Computed values

| compound | symmetry | case | experiment | theory | remark | net magnetization [Bohr magnetons per atom] |
|---|---|---|---|---|---|---|
| GeCu2O4 | C2/c | (110) in-plane biaxial strain of -1% | - | r2SCAN | - | 0.00 |
| CoAg6Al | P4/mmm | with the lattice vectors of CoPt6Al | - | PBEsol | - | 0.00 |
| SmSF | P4/nmm | - | - | vdW-DF2 | - | 1.67 |
| Sc3Co2Al4 | P-6 | ferromagnetic | - | LDA | - | 0.04 |
| MnFe4Al3 | P4/mmm | - | - | HISS | doubtful: it relaxed to a cell whose proportions differ from the given one's by over 8% | 1.90 |
| VGaF3 | Pm-3m | - | - | r2SCAN | - | 0.00 |
| FeB-type MnB | Pnma | - | saturation moment per atom 0.96 μB (0 K) | PBEsol+SOC | - | 0.88 |
| LaEuAg2Cu2Ge4 | C222 | on the lattice of SrEuAg2Cu2Ge4 | - | HSEsol | - | 0.70 |
| RhCoRu2Ni2 | Cm | at p = 16 GPa | - | HSE06 | doubtful: the cell isn't fully relaxed | 1.00 |
| quaternary Heusler MnFeCoGa | F-43m | +1.5% biaxial strain in the (001) plane, other dimensions held | unstrained MnFeCoGa (F-43m): saturation moment per atom 0.8025 μB (5 K, SQUID magnetometry) | OFR2 | - | 1.35 |
| SrCuMnGe2 | C2 | - | - | HSE06 | not the ground state | 0.76 |
| Ba3ScCo2O9 | P-3m1 | - | - | BEEF-vdW | - | 0.21 |